Calculated properties

Formula, Symmetry, measured, Functional, Cell volume per atom [Å³/atom]
tetragonal CePt2Sn2, P4/nmm, volume 21.79 Å³/atom (diffraction), DFT-r2SCAN, 22.5
monoclinic H4Li2NNaO8S2, C2, "volume 10.44 Å³/atom (173 K, diffraction)", DFT-r2SCAN, 10.5
orthorhombic P2Pd8Zn3, Cmmm, -, DFT-r2SCAN, 15.1
triclinic FeNi3O12Y4, P-1, -, r2SCAN+U, 10.8
monoclinic La6S3Se2Te, C2/m, -, r2SCAN+rVV10, 27.6
tetragonal Au3Ca2Ge4In, P-4m2, -, DFT-r2SCAN, 21.1
trigonal Ba3Lu2O9Tc, P-3m1, -, DFT-r2SCAN, 14.8
MnPt6Cu5, P2/m, -, DFT-r2SCAN, 13.7